Computed values

Crystal, Symmetry, Method, Volume [Å3/atom], measured
(H3O)CF3SO3, P21/c, r2SCAN+rVV10, 11, volume = 11.89 Å³/atom (diffraction)
LuSnSbO6, P312, r2SCAN, 13, -